* rock-salt rubidium chloride, based on the r²SCAN-rVV10 crystal structure: G0W0 from r2SCAN, plus r2SCAN's shift by spin-orbit coupling calculated VBM–CBM gap 8.28 eV [lab value: band gap 8.2 eV (NaCl type)]
* orthorhombic MgIn2S4 (magnesium indium sulfide) (space group Imma), geometry: r2SCAN: DD-RSH-CAM with spin-orbit coupling calculated VBM–CBM gap 2.38 eV
* wurtz-stannite Cu2MgSiS4, geometry: r2SCAN: PBEsol-1/2 calculated VBM–CBM gap 3.05 eV [lab value: band gap 3.2 eV (powder, UV/Vis/NIR diffuse reflectance)]
* orthorhombic copper germanate (space group Pmma): r²SCAN calculated VBM–CBM gap 1.72 eV [lab value: band gap 3.5 eV (orthorhombic chain germanate, optical absorption)]
* CuP2 (space group P21/c), on the r2SCAN structure: r2SCAN0 calculated VBM–CBM gap 2.32 eV [lab value: band gap 1.51 eV (optical absorption edge at room temperature)]
* bytízite (Cu3SbSe3), geometry: r2SCAN: PBE0 calculated VBM–CBM gap 1.96 eV [lab value: optical gap 0.95 eV (roughly, from a Tauc plot for an indirect gap, at room temperature, by optical absorption, on a powder)]
* Ba3Bi2TeO9 (space group P-3c1): B3LYP calculated VBM–CBM gap 3.68 eV
* tetragonal CuFeSe2 (copper iron selenide) (space group P-42m): HSE calculated VBM–CBM gap 1.53 eV
* orthorhombic Cs2ZnGe3Se8 (space group P212121): r2SCANh calculated VBM–CBM gap 2.40 eV [lab value: band gap 2.31 eV (orthorhombic)]
* rhombohedral Th3N4 (thorium(IV) nitride) (space group R-3m): HSE06+D3 calculated VBM–CBM gap 2.30 eV [lab value: band gap 1.7 eV]
* monoclinic K3SmAs2S8 (space group C2/c), based on the r²SCAN-rVV10 crystal structure: DD-RSH-CAM (remark: 4f levels left out) calculated VBM–CBM gap 3.82 eV [lab value: band gap 2.2 eV (UV/vis/NIR spectroscopy)]
* alpha-lithium zinc phosphate: GGA-PBEsol calculated VBM–CBM gap 4.30 eV
* monoclinic Tl2SnS3 (space group C2/m): HSEsol calculated VBM–CBM gap 1.30 eV [lab value: band gap 1.44 eV (monoclinic)]
* MnP-type iridium monosilicide (space group Pnma): B3LYP calculated VBM–CBM gap 0.00 eV
* ZnWO4 (space group P2/c), on the r2SCAN structure: an optimally tuned hybrid with spin-orbit coupling calculated VBM–CBM gap 4.82 eV
* MnI2 (space group P-3m1): RPBE calculated VBM–CBM gap 1.86 eV [lab value: MnI2 (P-3m1): band gap 4.4 eV (film, 1 layer, scanning tunnelling microscopy and spectroscopy)]
* ZrI3 (space group Pmmn): r²SCAN calculated VBM–CBM gap 0.45 eV
* tetragonal CuB2O4 (copper metaborate) (space group I-42d): PBE+D3 calculated VBM–CBM gap 0.78 eV [lab value: band gap 4.0 eV (tetragonal, single crystal, optical absorption)]
* monoclinic Cs2SnP2Se6 (space group P21/c): rev-vdW-DF2 calculated VBM–CBM gap 1.60 eV [lab value: band gap 2.06 eV (monoclinic)]
* Th3P4-type zirconium(IV) nitride, geometry: r2SCAN: G0W0 from HSE06 calculated VBM–CBM gap 1.69 eV [lab value: band gap 1.6 eV (cubic (c-Zr3N4))]
* monoclinic Sm2Mn3Sb4S12 (space group C2/m): HSE (remark: 4f levels left out) calculated VBM–CBM gap 1.75 eV [lab value: optical gap 1.5 eV]
* altaite (lead telluride), based on the r²SCAN-rVV10 crystal structure: mTASK calculated VBM–CBM gap 1.78 eV [lab value: band gap 0.31 eV (direct)]
* gamma-germanium nitride, geometry: r2SCAN: G0W0 from r2SCAN calculated VBM–CBM gap 3.60 eV
* orthorhombic Eu3In2P4 (space group Pnnm): r2SCAN+D4 calculated VBM–CBM gap 0.00 eV [lab value: band gap 0.45 eV (orthorhombic, 298 K)]
* CaO (calcium oxide): r2SCAN+rVV10 calculated VBM–CBM gap 4.16 eV [lab value: band gap 6.9 eV (rocksalt)]
* rhombohedral Na2Ta4O11 (space group R-3c), geometry: r2SCAN: QSGW calculated VBM–CBM gap 6.54 eV [lab value: band gap 4.1 eV (powder, UV-vis diffuse reflectance)]
* Ba2SmInTe5 (space group Cmc21), on the r2SCAN+rVV10 structure: HISS (remark: 4f levels left out) calculated VBM–CBM gap 1.61 eV
* orthorhombic Cs2Sb (space group Pnma): HSE06+D3 calculated VBM–CBM gap 1.02 eV
* triclinic KSbSe2 (space group P-1): HSE (remark: it relaxed far from the starting structure) calculated VBM–CBM gap 1.88 eV
* orthorhombic SmCrO3 (samarium chromite) (space group Pnma): r²SCAN (remark: 4f levels left out) calculated VBM–CBM gap 2.50 eV
* cubic PrB6 (praseodymium hexaboride) (space group Pm-3m): B3LYP (remark: 4f levels left out) calculated VBM–CBM gap 0.00 eV
* cubic CoSb3 (cobalt triantimonide) (space group Im-3), geometry: r2SCAN: B3LYP calculated VBM–CBM gap 0.97 eV [lab value: band gap 0.04 eV (skutterudite, single crystal, Shubnikov-de Haas)]